First-principles data

| compound | symmetry | system | functional | remark | result | measured |
|---|---|---|---|---|---|---|
| wolframite-type MoMgO4 | - | Ag dopant on a Mg site (Ag(Mg)), substituted fraction x = 1/4 | HSE06 | - | theoretical widest gap near the Fermi level 1.270 eV; theoretical gap between filled and empty levels 1.040 eV; net spin moment of the cell 1 μB; largest spin moment on one atom 0.536 μB | undoped MoMgO4 (C2/m): band gap = 4.97 eV (single crystal, optical absorption edge) |
| K5HBr4 | I4/mmm | - | revPBE0 | - | theoretical widest gap near the Fermi level 5.088 eV; theoretical gap between filled and empty levels 5.088 eV | - |
| rhombohedral Bi2Se3 | R-3m | - | HSE06 | - | theoretical widest gap near the Fermi level 0.828 eV; theoretical gap between filled and empty levels 0.828 eV | band gap = 0.27 eV (tetradymite, 298 K) |
| GeSi13 | P1 | neutral antisite Ge on the Si sublattice (Ge(Si)) (site 7 of 7), supercell of 42 atoms | HSE06 | - | theoretical widest gap near the Fermi level 1.132 eV; theoretical gap between filled and empty levels 1.132 eV | - |
| CuAlTe2 | I-42d | - | TPSS | - | theoretical widest gap near the Fermi level 1.378 eV; theoretical gap between filled and empty levels 1.378 eV | band gap = 2.06 eV (chalcopyrite, 300 K) |
| Mg2Zn5Te7 | Imm2 | neutral Mg vacancy, 28-atom cell | HSEsol | doubtful: the moment doesn't fit the electron count, so bands are partly filled on this k-mesh | theoretical widest gap near the Fermi level 1.667 eV; theoretical gap between filled and empty levels 0.000 eV; net spin moment of the cell 0.999 μB; largest spin moment on one atom 0.184 μB | - |
| BiNbO4 | P-1 | Gd substituting for Bi (6-fold site), 1 in 4 | HSE06 | - | theoretical widest gap near the Fermi level 3.684 eV; theoretical gap between filled and empty levels 3.684 eV; net spin moment of the cell 7 μB; largest spin moment on one atom 6.844 μB | BiNbO4 (P-1): optical gap = 3.36 eV (at an unstated temperature, by diffuse reflectance, on a polycrystal) |
| lithium manganese oxide LiMnO2 | Fddd | neutral O self-interstitial (O(i)), supercell of 32 atoms | SOGGA | - | theoretical widest gap near the Fermi level 0.821 eV; theoretical gap between filled and empty levels 0.821 eV | - |
| BeSrAsH | P4/nmm | - | PBEsol | - | theoretical widest gap near the Fermi level 1.034 eV; theoretical gap between filled and empty levels 1.034 eV | - |
| Zr2Pt2AlBi intermetallic | Fdd2 | Au dopant on a Pt site (Au(Pt)), substituted fraction x = 1/8 | PBEsol | - | theoretical widest gap near the Fermi level 0.898 eV; theoretical gap between filled and empty levels 0.000 eV | - |
| indium gallium phosphide InGa2P3 | P2 | - | r²SCAN+D3(BJ)-ATM | - | theoretical widest gap near the Fermi level 1.643 eV; theoretical gap between filled and empty levels 1.643 eV | - |
| AgNCO | Cmcm | Zn dopant on an Ag site (Zn(Ag)), doped with 8.33% zinc | HSE06+D3(BJ) | - | theoretical widest gap near the Fermi level 2.648 eV; theoretical gap between filled and empty levels 0.000 eV | undoped AgNCO (Cmcm): optical gap = 4.0 eV (optical) |
| barium strontium telluride BaSrTe2 | P4/mmm | - | HSE06 | - | theoretical widest gap near the Fermi level 2.391 eV; theoretical gap between filled and empty levels 2.391 eV | - |
| scandium carbide Sc4C3 | I-43d | Ge dopant on a C site (Ge(C)), substituted fraction x = 1/12 | HSE06 | - | theoretical widest gap near the Fermi level 0.830 eV; theoretical gap between filled and empty levels 0.830 eV | - |
| Ga2S2Te | I41md | C substituting for Ga, 1 in 16 | HSE06 | - | theoretical widest gap near the Fermi level 1.152 eV; theoretical gap between filled and empty levels 1.152 eV; net spin moment of the cell 1 μB; largest spin moment on one atom 0.272 μB | - |
| Sr2Hf3S8 | C2/m | - | HSE06 | - | theoretical widest gap near the Fermi level 2.636 eV; theoretical gap between filled and empty levels 2.636 eV | - |
| lanthanum yttrium lutetium oxide La3Y2LuO9 | P3m1 | N dopant on an O site (N(O)) (next to 2 La, 1 Lu and 1 Y), doped with 11.1% nitrogen | DD-RSH-CAM | - | theoretical widest gap near the Fermi level 4.249 eV; theoretical gap between filled and empty levels 4.249 eV; net spin moment of the cell 1 μB; largest spin moment on one atom 0.797 μB | - |
| ReO2F3 | P21/c | - | PBEsol0 | - | theoretical widest gap near the Fermi level 6.043 eV; theoretical gap between filled and empty levels 6.043 eV | - |
| CuCNS | P63mc | Se dopant on a C site (Se(C)), substituted fraction x = 1/8 | HSE06 | - | theoretical widest gap near the Fermi level 1.611 eV; theoretical gap between filled and empty levels 1.349 eV | undoped CuCNS (P63mc): band gap = 3.6 eV |
| Cs2NaYCl6 | Fm-3m | neutral Cs vacancy, 30-atom cell | HSE06 | - | theoretical widest gap near the Fermi level 6.389 eV; theoretical gap between filled and empty levels 0.000 eV; largest spin moment on one atom 0.087 μB | - |
| Se2S | P21 | As dopant on a Se site (As(Se)) (site 2 of 2), substituted fraction x = 1/24 | rVV10 | - | theoretical widest gap near the Fermi level 0.644 eV; theoretical gap between filled and empty levels 0.211 eV | - |
| indium aluminum arsenide In2AlAs3 | P21 | - | GW (G0W0@r²SCAN) | - | theoretical widest gap near the Fermi level 1.137 eV; theoretical gap between filled and empty levels 1.137 eV | - |
| LaH6P3O12 | P3 | As substituting for P, 1 in 9 | LDA | - | theoretical widest gap near the Fermi level 4.451 eV; theoretical gap between filled and empty levels 4.451 eV | - |
| lanthanum tantalum niobium oxide La2TaNbO8 | P2 | P dopant on an O site (P(O)) (site 1 of 4), doped with 12.5% phosphorus | rSCAN | - | theoretical widest gap near the Fermi level 0.897 eV; theoretical gap between filled and empty levels 0.897 eV | - |
| AcOH | R-3m | - | TM | - | theoretical widest gap near the Fermi level 3.148 eV; theoretical gap between filled and empty levels 3.148 eV | - |
| MoWSe3Te | Pmm2 | - | B1WC | - | theoretical widest gap near the Fermi level 1.399 eV; theoretical gap between filled and empty levels 1.399 eV | - |
| beryllium copper iodide BeCu2I4 | I-42m | neutral Be self-interstitial (Be(i)), supercell of 35 atoms | HSE06 | - | theoretical widest gap near the Fermi level 3.204 eV; theoretical gap between filled and empty levels 3.204 eV | - |
| sodium tin gallium fluoride NaSnGaF6 | P312 | neutral F self-interstitial (F(i)), supercell of 27 atoms | DD-RSH-CAM | doubtful | theoretical widest gap near the Fermi level 4.178 eV | - |
| cubic perovskite SrCsF3 | - | K dopant on a Sr site (K(Sr)), substituted fraction x = 1/8 | DD-r²SCANH | - | theoretical widest gap near the Fermi level 7.786 eV; net spin moment of the cell 1 μB; largest spin moment on one atom 0.157 μB | - |
| MgSiO3 post-perovskite | - | Be dopant on a Mg site (Be(Mg)), substituted fraction x = 1/6 | HSE06 | - | theoretical widest gap near the Fermi level 6.781 eV; theoretical gap between filled and empty levels 6.781 eV | undoped MgSiO3 (enstatite, Pbca): band gap = 8.8 eV (300 K, normal-incidence specular reflectance) |
| zircon-type VYO4 | - | Ca dopant on a vanadium site (Ca(V)), substituted fraction x = 1/6 | r2SCAN | - | theoretical widest gap near the Fermi level 1.094 eV; theoretical gap between filled and empty levels 0.865 eV | undoped VYO4 (I41/amd): band gap = 3.5 eV |
| MnCN2 | R-3m | Ge dopant on a N site (Ge(N)), substituted fraction x = 1/16 | AK13 | - | theoretical widest gap near the Fermi level 1.249 eV; theoretical gap between filled and empty levels 0.000 eV | undoped MnCN2 (R-3m): band gap = 3.4 eV (powder, 295 K, N K-edge X-ray emission and absorption) |